Calculated properties

pseudobrookite-type Ga2TiO5 by DFT-HSE06 → calculated smallest direct gap 4.72 eV
scheelite holmium arsenate by DFT-HSE06 (remark: 4f levels left out) → calculated smallest direct gap 6.10 eV
CuHgInTe3 (Cc) by HSE06+D3 → calculated smallest direct gap 0.74 eV, calculated band gap in the presence of spin-orbit coupling 0.52 eV, density 6.95 g/cm^3, decomposition energy ΔEd (compound minus competing phases) 5 meV/atom
NaV3O7 (Pmn21) by r2SCAN+U → calculated smallest direct gap 1.17 eV
beta-magnesium molybdate by DFT-HSE06 → calculated smallest direct gap 5.23 eV, calculated band gap in the presence of spin-orbit coupling 5.20 eV; vs experimental value: band gap 4.97 eV (single crystal, optical absorption edge)
CdGa4As4S (R3m) by HSE06+D3 → calculated smallest direct gap 1.47 eV, density 5.34 g/cm^3, decomposition energy ΔEd (compound minus competing phases) 10 meV/atom
Bi2TiO5 (Cmc21) by HSEsol → calculated smallest direct gap 3.87 eV, density 7.50 g/cm^3, decomposition energy ΔEd (compound minus competing phases) 20 meV/atom
CaSnTeO6 (P312) by DFT-HSE06 → calculated smallest direct gap 4.84 eV
LiDyW2O8 (P2/c) by DFT-HSE06 (remark: 4f levels left out) → calculated smallest direct gap 5.32 eV, calculated band gap in the presence of spin-orbit coupling 5.16 eV
RbGd2CuS4 (Cmcm) by DFT-HSE06 → calculated smallest direct gap 2.09 eV
Y3InO6 (Ia-3) by DFT-HSE06 → calculated smallest direct gap 4.10 eV; vs experimental value: Y1.5In0.5O3 (alloy, Ia-3): band gap 4.7 eV (film, UV-vis transmission)
N2O (Pnma) by DFT-HSE06 → calculated smallest direct gap 7.63 eV